DFT results

Compound, Symmetry, Case, Method, Theoretical Eg [eV], measured
orthorhombic Al3P2As, "Imm2, No. 44", -, GGA-PBEsol, 1.34, -
orthorhombic W2MoO9, "Cmmm, No. 65", +1% uniaxial strain along [010], HSE06@PBE, 1.84, -
GaInAsSb, P3m1, -, HSE, 0.26, -
trigonal Ti2NbCN2, "P-3m1, No. 164", -4.5% biaxial strain in the (0001) plane, GGA-PBEsol, 0.00, -
zinc-blende Si0.5Ge0.5, -, +0.8% biaxial strain in the (001) plane, HSE06@PBE, 0.94, "Si0.5Ge0.5 (alloy, amorphous): optical gap = 1.45 eV (film, hydrogenated a-Si,Ge:H, about 50 at.% Ge, glow discharge, Tauc plot)"
orthorhombic TaWMo2Se8, "Pmm2, No. 25", +1.12% shear strain between [100] and [001], r²SCAN+rVV10, 0.00, -
trigonal MgCdNF, "P3m1, No. 156", at 1.5 GPa, GGA-PBE, 0.00, -
monoclinic Pd2Au3Cd2Si3, "P2/m, No. 10", -, GGA-PBE, 0.00, -
trigonal TiO2, "P3221, No. 154", -, HSE, 5.11, "TiO2 (anatase, I41/amd): band gap = 3.2 eV (bulk)"
tetragonal K2NiO2, "I4/mmm, No. 139", -, LAK, 1.94, -
zinc-blende CdS, F-43m, -, GW (G0W0@PBE), 1.87, band gap = 2.4 eV (sphalerite)
HfPtSSe3, -, two-dimensional (2D) nanosheet, HSE06@PBE, 1.23, -
CuPt-ordered In0.5Ga0.5P, -, at 1 GPa, r²SCAN, 1.21, "In0.5Ga0.5P (CuPt-ordered, R3m) at ambient pressure: band gap = 1.85 eV (298 K, ordered alloy, smallest gap observed)"
cubic Cs2NaBiI6, "Fm-3m, No. 225", -0.75% biaxial strain in the (111) plane, GLLB-SC, 4.00, -
Pt3Al, Pm-3m, -1.5% uniaxial strain along [110], SCAN, 0.00, -
orthorhombic ordered Zr0.5Ti0.5Si, "Pmc21, No. 26", -, LAK, 0.00, -
trigonal ordered ReSe0.5Te1.5, "P3m1, No. 156", at 6 GPa, PBE+D3(BJ), 0.00, -
orthorhombic ordered Sn0.5Ge0.25Si0.25O2, "Cmmm, No. 65", -2% uniaxial strain along [010], GGA-PBEsol, 1.51, -
tetragonal ordered Ge0.5Si0.5C, "P-4m2, No. 115", "-2.25% biaxial strain in the (001) plane, other dimensions held", GFN1-xTB (tight binding), 2.14, -
Ca5Cl2Br8, P4/n, -, HSE06@PBE, 5.83, -
monoclinic ordered HfS1.2Se0.8, "Cm, No. 8", -, r²SCAN, 0.77, "HfS1.2Se0.8 (alloy, CdI2-type layered hexagonal, P-3m1): band gap = 1.66 eV (300 K, optical absorption)"
orthorhombic Zr2TiSiO8, "Cmmm, No. 65", -1% uniaxial strain along [100], GGA-PBEsol, 1.61, -
cubic InAuPdBi, "F-43m, No. 216", -, r²SCAN, 0.00, -
hexagonal ordered Ge0.75Si0.25, "P-6m2, No. 187", +2% uniaxial strain along [0001], HSE, 0.61, -